DFT results

formula	symmetry	case	theory	remark	result	measured
YFe	#194	-	WC	-	electronic density of states near the Fermi level (within about 0.2 eV) 1.047 states/eV per atom; avg. Fermi velocity vF 2.892 10⁵ m/s	-
SrNi2Ga2	P4/nmm	-	PBEsol+DMFT	-	long-time d-shell moment in the paramagnet (maximum over sites) 0.095 Bohr magnetons; max. d-shell μ_inst 0.971 Bohr magnetons; mass enhancement m*/m 1.216	-
VPt₂S₂Se₄	#164	spin polarisation off	LDA (VWN)	-	electronic density of states near the Fermi level (within about 0.4 eV) 0.613 states/eV per atom	-
MnIr₃O₈	#166	+2% axial strain along [112̄0] at fixed cross-section	DFT-LDA	-	electronic density of states near the Fermi level (within about 0.4 eV) 0.692 states/eV per atom; degree of spin polarisation around EF -0.05 %; maximum local spin moment 2.848 Bohr magnetons	-
GaAlAsSb	#26	-	r2SCAN meta-GGA	-	bulk modulus 63 GPa	-
naquite (FeSi)	-	(110)-plane biaxial strain: -1.5%	mBJ	-	absorption edge at α = 10 μm⁻¹ 0.987 eV; reflectance at 589 nm 51.04 %; refractive index n (λ = 589 nm) 4.795; extinction coefficient κ (λ = 589 nm) 2.365; refractive index n (λ = 193 nm) 2.763; extinction coefficient κ (λ = 193 nm) 2.356	-
Ag₂CoGeSe₄	#31	up-down-up-down spin configuration	DFT-LDA	doubtful: this method may have relaxed the cell to another structure than the given one	electronic density of states near the Fermi level (within about 0.4 eV) 0.578 states/eV per atom; maximum local spin moment 1.531 Bohr magnetons; E − E(parallel-spin start) -22.82 meV per Co atom	-
WRu₂Ni₃Al₄	#99	ε_[110] = +3%, uniaxial	GGA-PBEsol	-	cell volume per atom 13 Å³ per atom	-
Fe₃As	#223	-	optB88-vdW	-	Voigt-Reuss-Hill Poisson ratio ν_VRH 0.320; longitudinal wave velocity of the polycrystalline aggregate 5.454 km s⁻¹; polycrystalline shear wave velocity 2.807 km s⁻¹; Debye temperature derived from elastic moduli 405.9 K	-
TaTiN	#129	-	OFR2	-	cell volume per atom 13 Å³ per atom	-
CdNi₃O₄	#223	-	r2SCAN meta-GGA	-	cell volume per atom 10 Å³ per atom	-
Ca₂YRuO₆	#12	in the Ca₂ScRuO₆ lattice	GGA-PBEsol	-	net magnetization 0.3 μB per atom	-
MnRh	#221	-	DFT-LDA	-	heat of formation 0.1 eV atom⁻¹	-
Pu₂Pt₂Ge	#127	-	PBEsol+SOC	not the ground state	net magnetization 1.8 μB per atom	-
Zr₂TiGe	#63	-	WC	doubtful: it includes the strain energy of another functional's geometry	heat of formation -0.4 eV atom⁻¹	-
Ca₂Au₅Al₂	#123	(100)-plane biaxial strain: +1%	GGA-PBEsol	doubtful	electronic density of states near the Fermi level (within about 0.2 eV) 0.412 states/eV per atom	-
Mg₂Cu	#164	-	GGA-PBEsol	-	cell volume per atom 18 Å³ per atom	Mg2Cu (Fddd): volume = 18.22 Å³/atom (diffraction)
HfMnCoSn	F-43m	-	HSE06 hybrid DFT	without LO-TO splitting	top zone-centre optical mode 269 1/cm	-
ZrTe	#225	-	r2SCAN meta-GGA	-	bulk modulus 91 GPa	-
Cr₂AgCu	#123	-	r2SCAN meta-GGA	-	computed bandgap energy 0.0 eV	-
CrTi₂HfN₄	#65	ε_[010] = -1%, uniaxial	GGA-PBEsol	-	lattice parameter a 5.927 Å; b 8.394 Å; unit cell dimension c 3.054 Å; ρ 8.355 g/cc; nearest-neighbor distance averaged over all atoms 2.083 Å; shortest bond length from Ti to its first coordination sphere 2.100 Å	-
BaAs3	C2/m	-1% uniaxial strain along [001]	PET-OMAD-S (machine-learned potential)	-	cell volume per atom 27 Å³ per atom	-
WCo2Pt	I-4m2	no spin	LDA (VWN)	doubtful: it includes the strain energy of another functional's geometry	relative energy (reference: run with ferromagnetic initial moments) 6.93 meV per Co atom	-
Ni₂Ga₂S₅	#194	-	rev-vdW-DF2	-	cell volume per atom 18 Å³ per atom	-
Pb₃CdSeTe₃	#8	-	GFN1-xTB (tight binding)	-	lowest optical phonon frequency at Γ (imaginary shown as negative) 55.08 1/cm	-
BaSi₄O₉	#5	-	r²SCAN+rVV10	-	heat of formation -3.1 eV atom⁻¹	-
Pb2Mg2SSe3	P3m1	on the lattice of Pb2Cd2SSe3	GGA-PBEsol	-	hole effective mass (harmonic mean over directions) 0.599 mₑ	-
MgCd₃SeTe₃	#160	-	PET-OMAD-S (machine-learned potential)	-	C44 11.88 GPa; Voigt-Reuss-Hill Poisson ratio ν_VRH 0.349; longitudinal wave velocity of the polycrystalline aggregate 3.345 km s⁻¹; polycrystalline shear wave velocity 1.609 km s⁻¹; Debye temperature derived from elastic moduli 169.2 K	-
Ge3SeTe2	I4/mmm	-	r2SCAN meta-GGA	-	heat of formation 0.0 eV atom⁻¹	-
Ge₉Si₂C	#156	-	MACE-MPA-0 (machine-learned potential)	without LO-TO splitting	top zone-centre optical mode 471 1/cm	-
CsCrV2O7	P2/c	-	PBE+U	-	heat of formation -2.4 eV atom⁻¹	-
CeIrCoSi₂	#5	-	MACE-MPA-0 (machine-learned potential)	-	cell volume per atom 16 Å³ per atom	-